Task: estimate the r2SCAN+D3(BJ)-ATM result for C<sub>6</sub>H<sub>4</sub>F<sub>4</sub>Br<sub>2</sub>P<sub>2</sub> (space group P-1).
Answer: computed minimum direct band gap 3.223 eV

Q: What does DFT-HSE06 give for zircon-type LuVO4 (space group I41/amd) (-3% biaxial strain in the (001) plane)?
A: The computed minimum direct band gap is 4.533 eV, the directional harmonic mean hole mass ⟨1/m<sub>h</sub>*⟩⁻¹ is 3.882 m_0, the E<sub>strained</sub> − E<sub>unstrained</sub> is 21.30 meV per atom and the mean in-plane stress σ<sub>∥</sub> (positive = tensile) is -9.218 GPa.
Measurements on unstrained LuVO4 (I41/amd) find a band gap of 3.76 eV (optical absorption).